Within HSE06+D3(BJ), InAsS$_{3}$ (#36) is found to have a calculated band gap of 1.39 eV.

Experiment gives HgTe (zinc blende, F-43m) a highest zone-centre phonon of 116 cm⁻¹ (film, 1.5 K, resonant Raman scattering). Within rev-vdW-DF2, coloradoite (HgTe) (remark: without LO-TO splitting) is found to have a highest zone-center phonon of 104 cm-1.

Within HISS, La3SnO (Pm-3m) is found to have a calculated band gap of 0.00 eV.

SnAg$_{2}$Au$_{2}$Sb (#160) was studied in PBEsol, where its resistivity times mean free path, ρλ (in the basal plane) equals 13.80 10⁻¹⁶ Ω m², its resistivity times mean free path, ρλ (along c) equals 14.36 10⁻¹⁶ Ω m², its Poisson's ratio (Hill average) equals 0.456, its longitudinal speed of sound in a polycrystal equals 3.034 km/s, its transverse speed of sound in a polycrystal equals 0.866 km/s and its elastic Debye temperature equals 104.8 K.

Cu3Ag3Al2 (P-62m) was studied in PBEsol, where its lowest optical phonon at the zone centre (negative if imaginary) equals 52.34 cm⁻¹, its resistivity from phonons at 300 K (in the basal plane) equals 9.017 μΩ cm, its resistivity from phonons at 300 K (along c) equals 6.484 μΩ cm, its electron-phonon coupling constant λ equals 0.215 and its electrons' mean free path at 300 K equals 20.32 nm.

Mo$_{4}$TaNb$_{2}$ (#160) was studied in HSEsol, where its density of states within about 0.2 eV of the Fermi level equals 0.449 states/eV per atom.

TaTiVC$_{3}$ (#5) was studied in PBEsol+DMFT, where its largest lasting moment of a d shell in the paramagnet equals 0.174 μB, its largest instantaneous moment of a d shell equals 1.753 μB and its mass enhancement of the quasiparticles equals 1.154.

Li4BrCl3 (Amm2) was studied in PBEsol (remark: without LO-TO splitting), where its highest zone-center phonon equals 399 cm-1.

SnK$_{2}$SeTe (#11) was studied in PET-OMat-S+D3(BJ) (machine-learned potential), where its elastic Debye temperature equals 146.5 K.

Within r²SCAN, NbAuB (P-62m) is found to have a density of states within about 0.2 eV of the Fermi level of 0.715 states/eV per atom.

CsCl-type CoSi ((001) biaxial strain, ε = -1.5%) was studied in MVS, where its density of states within about 0.2 eV of the Fermi level equals 0.561 states/eV per atom, its mean Fermi velocity equals 2.752 10⁵ m/s, its spin polarisation near the Fermi level equals -61.86 % and its largest spin moment on one atom equals 0.764 μB.

Within HISS+SOC, AuLaAs (#156) is found to have a calculated band gap of 0.00 eV.

Experiment gives unstrained BiBaO3 (C2/m) a volume of 16.35 Å³/atom (diffraction). monoclinic BiBaO$_{3}$ (#12) ((001) biaxial strain, ε = -1%) was studied in r²SCAN, where its volume equals 16.4 Å³/atom.

Ga$_{3}$In$_{3}$N$_{2}$P$_{2}$As$_{2}$ (#1) was studied in PET-MAD-S 1.6 (machine-learned potential), where its bulk modulus equals 83 GPa.

In the lab, InCu2Sc (Fm-3m) shows a volume of 16.09 Å³/atom (diffraction). Within MS-PBEl, Heusler InCu$_{2}$Sc is found to have a volume of 16.2 Å³/atom.

In2Al3N5 (R-3m) (+2% uniaxial strain along [11-20], other dimensions held) was studied in r²SCAN, where its calculated smallest direct gap equals 2.786 eV.

CuPd$_{7}$ (#225) was studied in PBEsol, where its lowest optical phonon at the zone centre (negative if imaginary) equals 98.35 cm⁻¹.

Within PBEsol, La2MnCoSi6 (Amm2) (-2.25% biaxial strain in the (001) plane) is found to have a calculated band gap of 0.00 eV.

Within HSE06, AgPtLa$_{2}$ (#123) is found to have a density of states within about 0.2 eV of the Fermi level of 0.868 states/eV per atom and a mean Fermi velocity of 5.131 10⁵ m/s.

SnPdAu$_{2}$ (#119) was studied in PBEsol, where its lowest optical phonon at the zone centre (negative if imaginary) equals 59.27 cm⁻¹, its resistivity from phonons at 300 K (in the basal plane) equals 26.54 μΩ cm, its resistivity from phonons at 300 K (along c) equals 25.19 μΩ cm, its electron-phonon coupling constant λ equals 0.786 and its electrons' mean free path at 300 K equals 4.536 nm.

Sr5MgO6 (C2/m) (+3% biaxial strain in the (100) plane) was studied in r²SCAN, where its mean in-plane stress, positive in tension equals 5.358 GPa.

AlIrMo$_{6}$ (#200) was studied in PBEsol, where its lowest optical phonon at the zone centre (negative if imaginary) equals 121.4 cm⁻¹, its electron-phonon coupling constant λ equals 0.916 and its electrons' mean free path at 300 K equals 2.044 nm.

W$_{2}$V (#12) was studied in HSE06, where its density of states within about 0.2 eV of the Fermi level equals 0.442 states/eV per atom.

TlLa$_{2}$O$_{4}$F (#12) was studied in SevenNet-0 (machine-learned potential), where its lowest optical phonon at the zone centre (negative if imaginary) equals 59.52 cm⁻¹.